DFT results

Calculations on HfZrSe2Te2 (P3m1) with rVV10 yield a ΔH_f of -1.04 eV per atom. With DFT-PBEsol, we obtain for K2TeO4 (I4/mmm) (remark: without LO-TO splitting) a highest phonon wavenumber at q = 0 (without LO–TO splitting) of 701 cm-1. With DFT-PBEsol, we obtain for Cs4AuAgAs2 (C2/m) a ΔH_f of -0.43 eV per atom. Calculations on Y3InN (Pm-3m) (biaxial ε_∥ = +1.5%, (001) plane) with DFT-PBEsol yield an atomic volume of 22.1 Å3/atom. With PBEsol+SOC, we obtain for SrMnGe (P4/nmm) (-2% uniaxial strain along [001]) a near-Fermi-level density of states (DOS, window half-width ≈ 0.2 eV) of 0.679 states/eV per atom, a highest spin magnetic moment among all atomic sites of 2.295 Bohr magnetons and a magnitude of the largest atomic orbital magnetic moment of 0.026 Bohr magnetons. In the lab, unstrained SrMnGe (P4/nmm) shows an ordered moment of 3.29 μB (powder, for Mn, neutron diffraction). With DFT-PBEsol, we obtain for Co2Al5 (C2/m) an electron-phonon interaction constant lambda of 0.287 and an average distance an electron travels between collisions at 300 K of 7.573 nm. Calculations on ScIn2AlN4 (Cmmm) (-1% uniaxial strain along [001]) with DFT-r2SCAN yield a strain energy per atom of 1.274 meV atom⁻¹ and a σ_uniaxial (tensile > 0) of -3.407 GPa. Calculations on CsVS2 (C2/c) with PBEsol+SOC yield a net spin moment of 0.12 μ_B/atom. With mBEEF, we obtain for CsRbThGeS4 (P2/m) an effective mass of electrons of 0.87 m_e. Calculations on Sr3Y2O6 (I4/mmm) with DFT-PBEsol yield a ΔH_f of -3.03 eV per atom. With PBEsol+DMFT, we obtain for CaMnF6 (R-3) a highest long-lived on-site d-electron moment in the paramagnetic (PM) phase of 2.940 Bohr magnetons and a largest instantaneous d-electron local moment of 3.090 Bohr magnetons. With EAM (force field), we obtain for Ni3Pd (I4/mmm) a C44 of 88.41 GPa, a Poisson's ratio (Voigt–Reuss–Hill average) of 0.332, a longitudinal wave speed c_L in a polycrystal of 4.927 km s⁻¹, a polycrystalline shear wave velocity of 2.474 km s⁻¹ and a Debye temperature from elastic constants of 360.6 K. With DFT-PBEsol, we obtain for monoclinic wolframite-type CuWO4 (P2/c) (remark: not the ground state; doubtful) a unit-cell parameter b of 5.525 Å and a c-axis length of 5.030 Å. With r²SCAN+SOC, we obtain for Zr3Ti3Si2P (P-62m) an atomic volume of 17.2 Å3/atom. With HSE12, we obtain for LiInF4 (Cmmm) (at the lattice parameters of LiGaF4) a computed minimum vertical band gap of 8.080 eV. With DFT-r2SCAN, we obtain for LaPbO2Cl (P21/m) an atomic volume of 22.7 Å3/atom.